Q: What does GW (G0W0 from PBE) give for ZnMgO2 in P3m1, no. 156 (pressurized to 4 GPa)?
A: The theoretical smallest valence-to-conduction band gap at the same k-point is 3.570 eV.
Experiment gives ZnMgO2 (alloy, P63mc) a band gap of 4.5 eV (film).

Task: estimate the DFT-PBE result for SrCsBr3 in Pnma, no. 62 (biaxially strained by +1% in the (001) plane).
Answer: volume per atom 42.7 Å3/atom

Q: What does DFT-PBEsol give for CoAl3 in Pm-3m, no. 221?
A: The formation energy from the elements is -0.20 eV/atom.
In experiments on CoAl3 (phase not stated), the formation enthalpy is -36.4 kcal/mol (298 K).

Q: What does r2SCAN+D3(BJ) give for Sn2GeSiO8 in P2/m, no. 10 (biaxially strained by +0.75% in the (001) plane)?
A: The harmonic mean of the directional hole effective masses is 1.492 m0.

Q: What does DFT-PBE give for Ga2Co3Fe3C in P4mm, no. 99?
A: The formation energy from the elements is -0.11 eV/atom.

Q: What does SevenNet-l3i5 (machine-learned potential) give for ScAuSSe in R3m, no. 160 (remark: doubtful: it relaxed to a cell whose proportions differ from the given one's by over 8%)?
A: The polycrystalline shear modulus in the Voigt-Reuss-Hill approximation is 6.74 GPa, the VRH-averaged elastic modulus E is 18.74 GPa, the single-crystal elastic constant C11 is 66.11 GPa, the single-crystal elastic constant C12 is 48.64 GPa, the single-crystal elastic constant C13 is 8.20 GPa and the single-crystal elastic constant C33 is 32.06 GPa.

Task: estimate the DFT-r2SCAN result for hexagonal close-packed Mg.
Answer: DOS near E_F (about ±0.2 eV) 0.362 states/eV per atom and average Fermi velocity 9.767 10⁵ m/s

Q: What does revPBE give for SnZnSc2O6 in P-6m2, no. 187?
A: The theoretical smallest valence-to-conduction band gap at the same k-point is 0.722 eV.

Task: estimate the rSCAN result for Ag2KBN2 in I4/mmm, no. 139.
Answer: theoretical energy band gap 0.00 eV

Task: estimate the vdW-DF-cx result for NbTiN2 in C2/m, no. 12 (remark: doubtful: it includes the strain energy of another functional's geometry).
Answer: formation energy from the elements -1.55 eV/atom

Task: estimate the HSE06+D3(BJ) result for AgAu2N in P4/mmm (+0.5% biaxial strain in the (001) plane).
Answer: theoretical energy band gap 0.67 eV

Task: estimate the MACE-MPA-0 (machine-learned potential) result for GaIn2P3 in I-4m2, no. 119 (remark: without LO-TO splitting).
Answer: highest phonon wavenumber at q = 0 (without LO–TO splitting) 341 cm^-1

Task: estimate the DFT-PBE result for Al2In2P3As in R3m, no. 160 (biaxially strained by -2.4% in the (0001) plane).
Answer: theoretical energy band gap 1.15 eV

Task: estimate the DFT-PBEsol result for Na2CO3 in C2/m (+3% uniaxial strain along [001], other dimensions held) (remark: doubtful).
Answer: harmonic mean of the directional hole effective masses 2.828 m0

Task: estimate the DFT (LDA) result for YLa3O6 in R-3, no. 148 ((0001) in-plane biaxial strain of -3%, no out-of-plane cell relaxation).
Answer: theoretical energy band gap 3.84 eV

Task: estimate the DFT-PBEsol result for TiSi2O6 in C2, no. 5 (biaxially strained by -1% in the (100) plane).
Answer: d_max from O to its first coordination shell 1.807 Å

Q: What does DFT (LDA) give for PbSnO2 in P4/nmm, no. 129?
A: The volume per atom is 18.3 Å3/atom.

Q: What does DFT-PBE give for In2NSb in P3m1, no. 156?
A: The volume per atom is 24.8 Å3/atom.

Task: estimate the DFT-r2SCAN result for V2NiMg2O8 in Cmce, no. 64.
Answer: largest atomic spin magnetic moment 1.660 μB

Task: estimate the DFT-PBE result for CuInH2O2 in P-4m2, no. 115 (pressurized to 6 GPa).
Answer: relative volume variation -7.954 %

Task: estimate the DFT-PBE result for Ta2S5 in Cmmm, no. 65.
Answer: volume per atom 24.8 Å3/atom

Task: estimate the PBE+D3(BJ) result for ZrHf2S6 in P-3m1, no. 164 (strained +4.5% in shear between [11-20] and [1-100]).
Answer: harmonic mean of the directional hole effective masses 0.624 m0, strain energy 7.992 meV/atom and stress in shear 2.624 GPa

Task: estimate the PBE+D3(BJ) result for AlGaAs2 in P3m1, no. 156 (pressurized to 1 GPa).
Answer: theoretical smallest valence-to-conduction band gap at the same k-point 1.066 eV

Q: What does DFT-PBEsol give for Ti3HfN4 in Pm-3m, no. 221?
A: The theoretical energy band gap is 0.00 eV.

Task: estimate the AM05 result for Al2GaInP4 in P-4m2, no. 115.
Answer: harmonic mean of the directional hole effective masses 0.265 m0

Q: What does DFT-PBE give for BaPbHf2O6 in P4/mmm (remark: doubtful)?
A: The harmonic mean of the directional hole effective masses is 1.572 m0.

Task: estimate the DFT-PBEsol result for Bi2Ag3Au3 in Pmm2, no. 25.
Answer: formation energy from the elements 0.15 eV/atom

Task: estimate the DFT-PBEsol result for Cr2FeCoO6 in R3 (-1% biaxial strain in the (11-20) plane).
Answer: largest atomic spin magnetic moment 3.352 μB, strain energy 1.632 meV/atom and average in-plane normal stress (+ tensile, − compressive) -2.874 GPa

Q: What does DFT-PBE give for cubic BaCl2 in Fm-3m?
A: The Poisson's ratio (Voigt–Reuss–Hill average) is 0.325, the longitudinal wave velocity of the polycrystalline aggregate is 3.612 km/s, the speed of sound (shear waves, polycrystal) is 1.841 km/s and the Θ_D (elastic) is 190.2 K.

Q: What does DFT (LDA) give for SnAl2PbO6 in P-3m1, no. 164?
A: The DOS near E_F (about ±0.2 eV) is 0.111 states/eV per atom.

Q: What does MACE-MPA-0 (machine-learned potential) give for hexagonal ZnTe in P6_3mc, no. 186 (pressurized to 2 GPa)?
A: The volume per atom is 28.8 Å3/atom.
As measured, ZnTe (P63mc) at ambient pressure has a volume of 27.59 Å³/atom (diffraction).

Task: estimate the rev-vdW-DF2 result for alpha-SnS (biaxially strained by -1.5% in the (100) plane).
Answer: strain energy 3.309 meV/atom and average in-plane normal stress (+ tensile, − compressive) -1.420 GPa